Calculated properties

Task: estimate the vdW-DF-cx result for CrB-type nickel monoboride.
Answer: cell volume per atom 8.0 A^3/atom
When NiB (Cmcm) is measured, the volume is 8.02 Å³/atom (diffraction).

Task: estimate the r2SCAN result for Sr6AuN (space group C2/m, No. 12).
Answer: cell volume per atom 39.8 A^3/atom

Task: estimate the r2SCAN0 result for SrThF6 (space group R-3, No. 148).
Answer: cell volume per atom 25.1 A^3/atom

Q: What does BEEF-vdW give for In4AlN5 (space group R3m)?
A: The cell volume per atom is 15.1 A^3/atom.

Q: What does AM05 give for AlY2LuO6 (space group P3m1, No. 156)?
A: The cell volume per atom is 12.1 A^3/atom.

Q: What does HSE06 give for BaSrZnAs2 (space group Cmc2_1, No. 36)?
A: The cell volume per atom is 29.0 A^3/atom.

Task: estimate the r2SCAN result for InGa3AsBi3 (space group R3m, No. 160).
Answer: cell volume per atom 31.2 A^3/atom

Q: What does OFR2 give for K5H4F (space group R-3m, No. 166)?
A: The cell volume per atom is 20.9 A^3/atom.